Simulation summary

With DFT-PBE, we obtain for CaZrNb2N4 (space group R-3m) a net magnetization of 0.0 μB/atom.
Calculations on ZrTa4Si4 (space group P21) (no spin) with r²SCAN+rVV10 yield a density ρ of 10.76 g/cc, a cohesive energy of the solid of 7.21 eV atom⁻¹ and a density of states at the Fermi level of 0.445 per eV per atom.
With r²SCAN+rVV10, we obtain for Ag2ZrBr6 (space group R-3) a theoretical minimum vertical gap of the isolated monolayer minus its band gap of 0.12 eV, an isolated-layer ionization energy IE (work function if metallic) of 6.62 eV, a vacuum level difference across the freestanding monolayer of 0.00 eV, a theoretical E_g(monolayer) − E_g(bulk) of -0.03 eV and a net magnetic moment per unit area of a freestanding monolayer of 0 μB per nm².
As measured, PuNi2 (Fd-3m) has a volume of 15.29 Å³/atom (diffraction). Calculations on cubic Laves phase PuNi2 (space group Fd-3m) with DFT-r2SCAN yield a volume of 15 Å3/atom.
With r²SCAN+rVV10, we obtain for the AgTi2TaS6 (2-1-16) surface (space group R-3) a work function of 5.0 eV.
As measured, GaAl3O6 (alloy, R-3c) has a band gap of 7.88 eV (film, XPS energy-loss onset). With DFT-HSE06, we obtain for GaAl3O6 (space group R3) a theoretical bandgap energy of 6.8 eV.
Calculations on GaSb with 40% AlSb, doped with 10^18.2 cm⁻³ Be, grown at 400 °C with anion share 0.85 and 10^−3 bar of hydrogen, annealed at 350 °C with r²SCAN yield a base-10 logarithm of the hole concentration per cm³ of 18.20, an acceptor ionization energy of 0.0177 eV and a chemical-potential supersaturation of -0.560 eV.
With DFT-r2SCAN, we obtain for Gd3Co2P5 (space group I4/mmm) (remark: the magnetic order is undecided) a maximum local magnetic moment of 7.00 Bohr magnetons, a net magnetization of 0.35 T, an absolute DOS spin polarization at E_F of 12 % and a magnetic energy difference ΔE = E_other − E_FM (lowest-energy other order) of -1 meV per magnetic atom.
Calculations on mercury in a 400 nm thick film of Ga17In19N36 with a doping level of 1×10^18 cm^-3 with HSE06 multiphonon and radiative capture in SRH statistics yield a decimal logarithm of the non-radiative Shockley–Read–Hall lifetime of -8.50 s.
Calculations on BaZr2S4 (space group I4/mmm) with r²SCAN+rVV10 yield a heat of formation of -2.0 eV atom⁻¹.
Calculations on the ReAl12 (1 0 0) surface (space group Im-3) with DFT-r2SCAN yield a surface energy of 1.3 J/m^2.
Calculations on V2Mo2O11 (space group Imm2) with r²SCAN+rVV10 yield a volume of 12 Å3/atom.
As measured, MoSi2 (I4/mmm) has a formation enthalpy of -132 kJ/mol, or -0.455 eV/atom (298 K, Knudsen effusion). Calculations on MoSi2 (space group Fddd) with DFT-r2SCAN yield a heat of formation of -0.4 eV atom⁻¹.
Calculations on URh2Cd2 (space group I4/mmm) with DFT-r2SCAN (remark: the magnetic order is undecided) yield a net magnetization of 0.4 μB/atom.
Calculations on LiScO2 (space group I41/amd) with BEEF-vdW yield a heat of formation of -3.0 eV atom⁻¹.
With learned potential, on a structure that it relaxed and DFT didn't, we obtain for the RhSn (0 0 1) surface (space group Pnma) a MLIP adsorption energy of H (MLIP-relaxed structure, no DFT relaxation) of -0.60 eV, a MLIP adsorption energy of O (MLIP-relaxed structure, no DFT relaxation) of 1.74 eV and a hydrogen adsorption energy minus oxygen adsorption energy from a machine-learning force field (MLFF), on an MLFF-optimised structure not optimised by DFT of -2.34 eV.